DFT results

N_{O} (3-fold site) in CaH₂PbO₂Br₂ (Cm) (1 in every 8 substituted) was studied in GW (G0W0 from r2SCAN) (remark: doubtful), where its calculated largest spacing between adjacent energy levels near the Fermi level equals 2.098 eV. V_{Al}⁰ in Al₂Se₅ (C2/m) (Se-rich environment, 42 atoms per supercell) was studied in PET-OMat-S+D3(BJ) (machine-learned potential) (remark: doubtful: the cell's symmetry or starting geometry may have kept it from a lower structure), where its defect formation enthalpy ΔH_f equals 1.8 eV. Within r2SCAN meta-GGA, Ge_{Pd}⁰ in PdLa₂Ge₂ (C2/m) (30-atom supercell, referenced to the pure elements) is found to have a defect formation enthalpy ΔH_f of 0.9 eV. When ScNbO4 (P2/c) is measured, the optical gap is 4.8 eV (from a fit with excitons, not a Tauc plot, at room temperature, by diffuse reflectance, on a powder). Re_{Nb} in wolframite-type scandium orthoniobate (Re doping level: 25%) was studied in HSE06 hybrid DFT, where its calculated largest spacing between adjacent energy levels near the Fermi level equals 2.057 eV, its calculated gap between the highest occupied and lowest unoccupied levels equals 1.741 eV and its net spin magnetic moment per cell equals 2 μB. Within r2SCAN+D4, the (010) surface of Mg3S2Se (Immm) (5.3 Å film) (remark: doubtful: it includes the strain energy of another functional's geometry) is found to have a specific surface energy of 0.5 J m⁻². Within r2SCAN+SOC, a neutral Se interstitial in TaMo2S3Se3 (Cm) (27-atom cell) is found to have a near-Fermi-level density of states (DOS, window half-width ≈ 0.4 eV) of 0.212 states/eV per atom. Al substituting for Co (next to 9 Co and 3 Pd) in CoPd (P-6m2) (6.25% Al) was studied in DFT (PBEsol), where its lattice constant a equals 2.652 Å, its lattice parameter c equals 16.82 Å, its average distance from the dopant site to its 12 nearest neighbors equals 2.587 Å and its relative change in mean atomic volume equals 0.427 %. The (100) surface of ScNbSi (P4/nmm) (9.6 Å film) was studied in r2SCAN meta-GGA, where its work function φ equals 3.7 eV.